DFT results

Q: What does r2SCAN+rVV10 give for K12Pr10Se3S20 (P2, no. 3)?
A: The bulk modulus B0 is 41 GPa.

Task: estimate the r2SCAN result for calcium metaborate (CaB2O4) (P2_1, no. 4).
Answer: bulk modulus B0 173 GPa

Task: estimate the r2SCAN+U result for VB2O4 (Cc, no. 9).
Answer: bulk modulus B0 168 GPa

Task: estimate the r2SCAN result for Co3Ni4CuSi16 (R-3m, no. 166).
Answer: bulk modulus B0 173 GPa

In the lab, Gd2O3 (Ia-3) shows a bulk modulus of 125 GPa (powder, equation of state).
Q: What does r2SCAN give for Gd2O3 (Ia-3)?
A: The bulk modulus B0 is 142 GPa.

Task: estimate the r2SCAN+U result for Ag2Mg2Fe(PO4)3 (C2/c).
Answer: bulk modulus B0 128 GPa

Task: estimate the r2SCAN+rVV10 result for ordered Mg0.5Hg0.5In (P4/mmm, no. 123).
Answer: bulk modulus B0 49 GPa

Task: estimate the PBEsol result for Sc3NbAs4 (P6_3/mmc, no. 194).
Answer: bulk modulus B0 109 GPa

Task: estimate the r2SCAN+rVV10 result for RuRhIn2 (Fm-3m).
Answer: bulk modulus B0 186 GPa

Task: estimate the PBEsol result for Ca3MgAg3 (Cmcm, no. 63).
Answer: bulk modulus B0 42 GPa

Task: estimate the r2SCAN+U+rVV10 result for AlMoF6 (R-3, no. 148).
Answer: bulk modulus B0 43 GPa

Q: What does r2SCAN+rVV10 give for LiAgGa2S4 (I-4)?
A: The bulk modulus B0 is 59 GPa.

Task: estimate the r2SCAN result for SrMgZnN2 (P-3m1, no. 164).
Answer: bulk modulus B0 112 GPa

Task: estimate the r2SCAN+rVV10 result for tantalum oxytrifluoride (TaOF3) (I4/m, no. 87).
Answer: bulk modulus B0 48 GPa

Task: estimate the PBEsol result for Sc3ZnN (Pm-3m, no. 221).
Answer: bulk modulus B0 113 GPa

Task: estimate the r2SCAN result for Mg5ZrAg4In2 (P4/mmm).
Answer: bulk modulus B0 71 GPa

Q: What does r2SCAN give for LaRhSi (P2_13, no. 198)?
A: The bulk modulus B0 is 106 GPa.

Q: What does r2SCAN+U+rVV10 give for V2O3F2 (C2/m, no. 12)?
A: The bulk modulus B0 is 71 GPa.

Q: What does r2SCAN give for Cs2Au5In8 (R-3m, no. 166)?
A: The bulk modulus B0 is 34 GPa.

Task: estimate the r2SCAN result for Ti7Pd9Sb9 (P-4n2, no. 118).
Answer: bulk modulus B0 118 GPa

Measurements on Fe2O3 (hematite, R-3c) find a bulk modulus of 207 GPa (298 K, adiabatic, polycrystalline average).
Q: What does r2SCAN+U give for Rh2O3(II)-type ferric oxide?
A: The bulk modulus B0 is 215 GPa.

Task: estimate the r2SCAN result for Ba4NiO5 (P4/nmm).
Answer: bulk modulus B0 87 GPa

Task: estimate the r2SCAN+rVV10 result for Be3SiS5 (C222_1, no. 20).
Answer: bulk modulus B0 77 GPa

Task: estimate the r2SCAN+rVV10 result for ScIn2S4 (C2/m, no. 12).
Answer: bulk modulus B0 51 GPa